1. rocksalt RbCl (Fm$\bar{3}$m, cubic): BLYP compressional wave velocity v$_{p}$ 2.98 km s⁻¹, transverse speed of sound 1.70 km s⁻¹, Debye temperature 163 K; vs observed: longitudinal speed of sound = 3.074 km/s (rock salt, 298 K, Hill average of single-crystal elastic constants, ultrasonic pulse), transverse speed of sound = 1.658 km/s (isotropic speed), Debye temperature = 161.5 K (NaCl structure, from elastic constants)
2. L12 HfRh$_{3}$: revPBE compressional wave velocity v$_{p}$ 5.24 km s⁻¹, transverse speed of sound 2.92 km s⁻¹, Debye temperature 384 K; vs observed: Debye temperature = 400 K (Cu3Au type, calorimetric, annealed 3 h at 1700 °C, low-temperature specific heat)
3. DyCuGe (P6$_{3}$mc, hexagonal): SCAN compressional wave velocity v$_{p}$ 4.50 km s⁻¹, transverse speed of sound 2.62 km s⁻¹, Debye temperature 325 K
4. LiAlO2 (P41212): vdW-DF3-opt2 compressional wave velocity v$_{p}$ 7.98 km s⁻¹, transverse speed of sound 4.44 km s⁻¹, Debye temperature 669 K; vs observed: LiAlO2 (phase not stated): Debye temperature = 676 K (calorimetric, low-temperature heat capacity)